crystal & space group & system & theory & computed bandgap energy [eV] & expt. \\
\hline
CuPt-ordered InAlP2 & R3m & - & HSE & 2.05 & Al0.5In0.5P (alloy, F-43m): smallest direct gap = 2.61 eV (film, 6e+17 carriers per cm³, p-type cladding layer in laser structure, photoreflectance) \\
TiHfO₄ & P2₁ & (100) face, 9.9 Å film & HSE & 3.87 & TiHfO4 (orthorhombic, Pbcn): optical gap = 3.42 eV (nanostructure, nanocrystalline sputtered film, allowed indirect transition, optical transmission) \\
W₃GeSi₅ & Cm & (010) face, 4.6 Å film & GGA-PBE & 0.00 & - \\
ε-GaSe & - & isolated sheet, 1 layer & optB86b-vdW & 1.98 & GaSe (trilayer, P-6m2): band gap = 2.3 eV (few layers, film, 3 layers, scanning tunnelling spectroscopy) \\
zinc-blende GaP & F-43m & (110) surface, 7.7 Å film & PBE+D3(BJ) & 1.26 & GaP (F-43m): band gap = 2.24 eV (p-type) \\
ZnCd₂Te₃ & I4̄m2 & - & HSE & 1.74 & - \\
MoWSe₄ & Pmma & isolated sheet, 2 layers & HSE06@PBE & 1.63 & Mo0.5W0.5Se2 (monolayer, P63/mmc): optical gap = 1.57 eV (monolayer, 300 K, photoluminescence) \\
ZnSiN₂ & R3m & (112̄0) face, 6.2 Å film & GGA-PBE & 1.39 & - \\
Ti₂SeS₃ & - & isolated sheet & GFN1-xTB (tight binding) & 0.50 & - \\
Al₂GaRu₂Pt & Cmmm & (100) face, 8.5 Å film & r2SCAN+rVV10+SOC & 0.00 & - \\
KCaCO3F & - & (11-20) film, about 8 Å thick, with Se for the outermost O & HSE & 3.73 & - \\
CuAu-type GaInP₂ & - & - & GLLB-SC & 1.85 & GaInP2 (phase not stated): band gap = 1.8 eV \\
rock-salt HfC & Fm3̄m & (001) face, 11.6 Å film & WC+SOC & 0.00 & - \\
AlSb & I4̄m2 & - & DFT-LDA & 0.00 & AlSb (sphalerite, F-43m): band gap = 1.6 eV (298 K) \\
Zn₂CdS₂Se & I4̄m2 & (100) face, 4.0 Å film & HSE06@PBE & 3.24 & - \\
CuCa₂O₂Cl₂ & I4/mmm & (100) face, 7.6 Å film & DFT-LDA & 0.00 & bulk CuCa2O2Cl2 (I4/mmm): band gap = 2.0 eV (single crystal, 77 K, scanning tunnelling spectroscopy) \\
BaN₂ & C2/c & (010) face, 6.5 Å film & GGA-PBEsol & 0.00 & - \\
LiNa₃Cl₄ & Pm3̄m & - & rev-vdW-DF2 & 5.10 & - \\
Sb₂SeTe₂ & R3m & - & HSE06@PBE & 0.23 & Sb2SeTe2 (alloy, R-3m): band gap = 0.42 eV (98 K, FTIR) \\
SnBeP₂ & I4̄2d & (110) face, 3.8 Å film & HSE06@PBE & 1.67 & - \\
MgGeO₃ & C2/m & (001) face, 18.7 Å film & HSE06@PBE & 4.39 & bulk MgGeO3 (Pbca): optical gap = 5.68 eV (polycrystal, 295 K, diffuse reflectance) \\
W₂Ta & P3̄m1 & (101̄0) face, 7.9 Å film & revPBE & 0.00 & - \\
LuSiGeNbO₈ & I4̄m2 & - & HSE & 4.40 & - \\
ZnMg₃Se₃S & Amm2 & - & HSE06@PBE & 2.20 & - \\